Computed values

GFN1-xTB (tight binding) run on Al2GaP2As in Cm finished: bulk modulus B_0 = 67 GPa
DFT-LDA run on Ti3LaB in Pm-3m finished: calculated electronic band gap = 0.0 eV
r2SCAN meta-GGA run on CoCr₂O₄ in No. 216, -2.25% (111) biaxial strain, out-of-plane dimension fixed finished: net magnetic moment μ = 0.9 μ_B/atom [experiment: unstrained CoCr2O4 (phase not stated): saturation moment per atom 0.0257 μB (4.2 K, measured at 10 kOe)]
r2SCAN meta-GGA run on Cu₂ZnGeTe₄ in No. 121, P = 4 GPa finished: calculated electronic band gap = 0.0 eV
r2SCAN meta-GGA run on Sr₂TiSnO₆ in No. 225 (remark: doubtful: it includes the strain energy of another functional's geometry) finished: enthalpy of formation = -3.0 eV/atom
GGA-PBE run on YSc₃AlN₅ in No. 160 (remark: doubtful: the gap is so narrow that the bands may be crossed or inverted) finished: calculated minimum vertical band gap = 1.130 eV
GGA-PBEsol run on Cd₂Mg₃S₃Se₂ in No. 160 finished: density = 3.686 g/cm3, mean nearest-neighbor separation = 2.500 Å, a-axis lattice constant = 4.132 Å, unit-cell parameter c = 50.44 Å, avg. NN distance at the Mg site (4 neighbors) = 2.519 Å
rSCAN run on fcc Ir finished: mean atomic volume = 14 Å³/atom [experiment: volume 14.15 Å³/atom (diffraction)]
WC run on Ti3NbN4 in Pm-3m finished: bulk modulus B_0 = 303 GPa
WC run on Na₂PtO₃ in No. 70, -3% isotropic strain within the (001) plane finished: calculated electronic band gap = 1.4 eV
PET-OMat-S (machine-learned potential) run on In6Al2N7P in Cm finished: lowest zone-center optical phonon frequency (negative if imaginary) = 47.09 cm-1
GGA-PBE run on Ga₃Al₃N₅As in No. 8, +2% (001) biaxial strain, out-of-plane dimension fixed finished: average DOS within approximately ±0.4 eV of the Fermi level = 0.046 states/eV per atom, energy relative to the unstrained structure = 10.54 meV per atom, mean in-plane stress σ_∥ (positive = tensile) = 6.398 GPa
GGA-PBE run on PtIn2 in Fm-3m finished: mean atomic volume = 22 Å³/atom [experiment: volume 21.37 Å³/atom (diffraction)]
rigid-ion Morse (force field) run on Mg₂TiSiO₆ in No. 146, uniaxially strained by -2.4% along [0001] finished: energy relative to the unstrained structure = 4.964 meV per atom, axial stress under uniaxial loading (tensile positive) = -6.719 GPa
GGA-PBEsol run on Hf2TiVO8 in Cm finished: a-axis lattice constant = 12.59 Å, cell parameter along the b axis = 3.849 Å, unit-cell parameter c = 6.711 Å, density = 6.228 g/cm3, mean nearest-neighbor separation = 1.884 Å, angle between the a and c axes of the conventional cell = 106.8 degrees
GGA-PBE run on WMo in No. 166 finished: mean atomic volume = 16 Å³/atom